Calculated properties

formula; symmetry; system; method; remark; result; experiment
Mn₃Ge₅; P4̄n2, #118; -; r²SCAN; -; "minimum plasma frequency over all directions 1.86 eV; largest principal plasma frequency 2.38 eV; ωp,a 1.86 eV; ωp,b 1.86 eV; plasma frequency along the c axis 2.38 eV; root-mean-square band velocity at EF 2.01 10⁵ m/s"; -
CuBi₈Ca₈K₇Cl₄₈; P1, #1; -; HSEsol; -; net spin moment 0.00 μ_B/atom; -
SnSbTe₃; P2₁/m, #11; -; r2SCAN+rVV10; -; compression modulus 34 GPa; -
AlNa₃P₂; Ibam, #72; -; the study of doping limits (r2SCAN, against HSE06's band edges); -; "n-type Fermi-level limit below EC -0.06 eV; p-type pinning energy relative to the VBM 0.30 eV"; -
AlZn₁₆Mg₇As₁₆; C2/m, #12; -; B3LYP; -; net spin moment 0.00 μ_B/atom; -
SrLiN; P4₂/mmc, #131; interstitial H atom (Hᵢ); a hydrogen-like model (on r2SCAN+rVV10's band mass); a hydrogen-like estimate; "HSE06 energy separation between the deepest defect level and the nearest band edge 0.03 eV; HSE06 donor ionisation energy of interstitial hydrogen (level below EC) 0.03 eV"; -
Ru₂Y₂O₇; Fd3̄m, #227; -; r²SCAN; -; compression modulus 208 GPa; -
2H-TaLiS₂(0001) slab; -; -; r²SCAN; may be polar; specific surface energy 1.26 J/m^2; -
CaB₆; Pm3̄m, #221; -; r²SCAN; -; "surface energy of the easiest face's energetically favored termination at the upper limit of the B chemical potential 2.09 J/m^2; work function of the most stable termination of the lowest-energy surface in the B-rich limit 4.65 eV"; -
Al₃Ga₂₈InO₄₈; P1, #1; -; r2SCANh; -; "calculated electronic band gap Eg with SOC included 4.11 eV; mass per unit volume 5.82 g/cm^3; energy relative to competing phases 7 meV atom⁻¹"; -
Cd₁₅Mg₈SiS₂₄; P1, #1; -; r2SCANh; -; net spin moment 0.00 μ_B/atom; -
Ga2TeSe2; Cc; -; r2SCAN+rVV10; -; cell volume per atom 26.7 Å3/atom; Ga2TeSe2 (I41md): volume 28.26 Å³/atom (diffraction)
CaAu2Cd5; Immm; neutral Cd vacancy, Cd-rich; r²SCAN; -; defect formation energy 0.50 eV; -
FeSbS; P21/c; (010) surface, no spin; r²SCAN; -; specific surface energy 1.02 J/m^2; -
CdGaAsS; Pca21; -; HSE; -; calculated VBM–CBM gap 1.72 eV; -
ErSm₃O₆; Ia3̄, #206; -; r²SCAN; -; "mass per unit volume 7.50 g/cm^3; energy relative to competing phases 7 meV atom⁻¹"; -
Mn₃Ca₂O₈; C2/m, #12; -; r²SCAN; -; "crystal elongation from the Wulff construction 1.19; flatness of the Wulff polyhedron 1.17; relative area of the most exposed facet family in the Wulff construction 39 %; Wulff-averaged surface energy 1.13 J/m^2; E_f of a 5 nm nanoparticle -2.417 eV per atom; equilibrium crystal shape (ECS) sphericity Ψ 0.92"; -
Gd₈Nb₇O₃₂P; C2, #5; -; HSE; -; calculated electronic band gap Eg with SOC included 5.37 eV; -
TiHfSe₄(100) slab; P2/m, #10; -; r2SCAN+rVV10; -; VBM depth below vacuum 5.59 eV; -
Au₂CdGeSe₂S₂; C2, #5; -; r2SCAN+rVV10; -; cell volume per atom 23.5 Å3/atom; -
Sm₃SbO₃(100) slab; C2/m, #12; -; r2SCAN+rVV10; 4f levels left out; "E_vac − E_CBM (semilocal DFT) 2.08 eV; IE (semilocal DFT) 2.86 eV"; -
Ni₁₂BaB₆; R3̄m, #166; interstitial N atom (Nᵢ); r²SCAN; -; "binding energy of a single interstitial N atom -0.86 eV; partial atomic volume of a single added N atom 8.5 Å³; change in total magnetic moment of the cell on adding one N atom 0.00 μ_B"; -
Bi₄As₂Te₃; P3̄m1, #164; -; the study of doping limits (r2SCAN+rVV10, against HSE06's band edges); -; "n-type Fermi-level limit below EC 0.05 eV; p-type pinning energy relative to the VBM 0.24 eV"; -
PdV2O6; C2/c; neutral O vacancy, O-rich; r²SCAN; -; defect formation energy 3.46 eV; -